DFT results

According to PBEsol, HfZr3O8 in Amm2 (biaxially strained by -2% in the (001) plane) has a computed energy band gap of 4.2 eV.
At the WC level, TaCoAl10 in R-3 (biaxially strained by -0.8% in the (0001) plane) shows a computed energy band gap of 0.0 eV.
At the PBE+D3(BJ) level, platinum disulfide in P-3m1 (biaxially strained by -1% in the (0001) plane) (remark: without LO-TO splitting) shows a highest optical phonon frequency at Γ of 336 cm⁻¹. Experimentally, PtS2 (P-3m1) has a highest zone-centre phonon of 343 cm⁻¹ (film, Raman).
According to PBEsol, barium aluminum tantalate in P4/mmm (+2% biaxial strain in (100), no Poisson relaxation) has a mean NN distance of 2.146 Å, a shortest bond length from Ta to its first coordination sphere of 1.986 Å and a maximum distance from Ta to its first-shell neighbors of 2.039 Å.
At the PBE level, ScCo3P2 in P6/mmm shows an E_form of -0.8 eV atom⁻¹.
According to MACE-MPA-0 (machine-learned potential), Pb3Zr2TiO9 in Amm2 (biaxially strained by -4.5% in the (100) plane) has an energy difference ΔE with respect to the unstrained lattice of 39.88 meV/atom and a mean in-plane stress (negative in compression) of -11.01 GPa.
At the LDA level, Sc2CuGeN4 in P-6m2 (keeping the Sc2CuSiN4 lattice) shows a computed energy band gap of 0.0 eV.
According to revPBE, RuAg in P4/mmm has a DOS near E_F (about ±0.2 eV) of 1.504 states/eV per atom and an average Fermi velocity of 3.449 10⁵ m/s.
At the LDA level, alpha-germanium selenide shows an energy per atom referenced to the R3m structure of 28.81 meV/atom.
According to PBEsol, Ba3ZrRu2O9 in P6_3/mmc (biaxially strained by -2.4% in the (0001) plane) has a lattice strain Δd/d_0 of the (0001) planes of 1.763 %.
At the r²SCAN level, delta′-niobium nitride in P6_3/mmc (biaxially strained by +1.6% in the (0001) plane) shows a DOS near E_F (about ±0.2 eV) of 0.192 states/eV per atom, an average Fermi velocity of 4.665 10⁵ m/s, an energy difference ΔE with respect to the unstrained lattice of 12.74 meV/atom and a mean in-plane stress (negative in compression) of 11.58 GPa.
According to r²SCAN, SnSiO4 in Cc has an effective mass of electrons of 0.53 m0.